According to PBE+D3(BJ), trigonal Te [No. 152] (-0.75% isotropic strain within the (0001) plane) has a calculated E_gap of 0.0 eV. In experiments on unstrained Te (P3221), the band gap is 0.33 eV.
At the HSE06@PBE level, InAlO3 [No. 194] (biaxially strained by +1.5% in the (0001) plane, cell otherwise fixed) shows a calculated E_gap of 3.7 eV.
At the HSE06 level, La2Sb [No. 139] shows a calculated E_gap of 0.0 eV. When it is measured, the band gap is 0 eV (a metal, no gap).
At the PBE0 level, YSc2AlN4 [No. 8] shows a calculated E_gap of 2.1 eV.
According to LAK, NiBr2 [No. 164] has a calculated E_gap of 2.0 eV. Experiment gives NiBr2 (R-3m) a band gap of 3.5 eV (single crystal, 100 K, photoconductivity).
According to GW (G0W0 from PBE), cubic perovskite BaTiO3 has a calculated E_gap of 3.1 eV. As measured, it has a band gap of 3.41 eV (thermal gap from high-temperature equilibrium conductivity (above 600 C), conductivity minimum vs PO2).
At the HSE06@PBE level, ordered Ge0.5Si2.5N4 [No. 6] (biaxially strained by -3.6% in the (001) plane, cell otherwise fixed) shows a calculated E_gap of 5.9 eV.
According to PBE, ordered Ga0.375Al0.625N [No. 8] (-1.5% isotropic strain within the (001) plane) has a calculated E_gap of 3.4 eV.
According to B3LYP, GeSc2Te4 [No. 67] has a calculated E_gap of 1.1 eV.
According to LDA, GeTe [No. 194] has a calculated E_gap of 0.0 eV. When GeTe (amorphous) is measured, the optical gap is 0.7 eV (298 K, Tauc extrapolation, optical absorption).
According to GW (G0W0 from PBE), MgLaScO4 [No. 107] has a calculated E_gap of 4.3 eV.
At the PBE level, ZnAl2P2I2 [No. 1] shows a calculated E_gap of 0.9 eV.
At the LDA level, IrAgCuIn [No. 47] (-2.25% isotropic strain within the (001) plane) shows a calculated E_gap of 0.0 eV.
At the r2SCAN level, SrAuAs [No. 194] (-1.5% isotropic strain within the (10-10) plane) shows a calculated E_gap of 0.0 eV.
At the PBE level, CaGaGeH [No. 156] (+2% isotropic strain within the (0001) plane) shows a calculated E_gap of 0.3 eV.
According to GFN1-xTB (tight binding), B4N2AsP [No. 1] (+1% uniaxial deformation along [001]) has a calculated E_gap of 0.0 eV.
At the PBEsol level, MgZn5O6 [No. 164] (-2% uniaxial deformation along [11-20]) shows a calculated E_gap of 1.0 eV.
At the mBJ level, Zn2TiGeO6 [No. 146] shows a calculated E_gap of 3.8 eV.
According to PBE0, Ga2AlSbAs2 [No. 156] has a calculated E_gap of 1.2 eV.
At the HSE06@PBE level, Na2SeO3 [No. 150] shows a calculated E_gap of 5.4 eV.
According to WC, an atomically thin sheet of VReS4 has a calculated E_gap of 1.1 eV.
According to r²SCAN0, tavorite LiHFePO5 (ferromagnetic (001) sheets with alternating magnetization) has a calculated E_gap of 5.1 eV.
At the PBE0 level, AlNbO4 [Pbcn] (-1.2% biaxial strain in the (001) plane) shows a calculated E_gap of 5.0 eV.
At the PBEsol+D3 level, GaAlO3 [R32] (+3.6% uniaxial strain along [0001]) shows a calculated E_gap of 3.5 eV. In the lab, GaAlO3 (alloy, R-3c) shows a band gap of 6.45 eV (film, XPS energy-loss onset).
According to GW (G0W0 from PBE), C3Si [No. 186] has a calculated E_gap of 2.9 eV.
At the GW (G0W0 from PBE) level, BeZnSeTe [No. 25] (+1.2% isotropic strain within the (100) plane) shows a calculated E_gap of 2.2 eV.
According to LDA, SnMgO2 [No. 99] has a calculated E_gap of 1.4 eV.
According to PBEsol, ScBN2 [No. 156] has a calculated E_gap of 1.9 eV.
According to PBE0@PBE, ZrSi7C8 [No. 156] has a calculated E_gap of 2.4 eV.
According to GW (G0W0 from PBE), ordered AlP0.25As0.75 [No. 215] (-2% uniaxial deformation along [001]) has a calculated E_gap of 1.7 eV.
According to B3LYP, YScO3 [No. 156] (at 4.5 GPa) has a calculated E_gap of 5.7 eV. Experimentally, YScO3 (amorphous) has a band gap of 6.0 eV (film).
According to revPBE, LaTiO3 [No. 156] has a calculated E_gap of 0.0 eV. As measured, LaTiO3 (phase not stated) has a band gap of 0.2 eV (Mott insulating phase, approximate).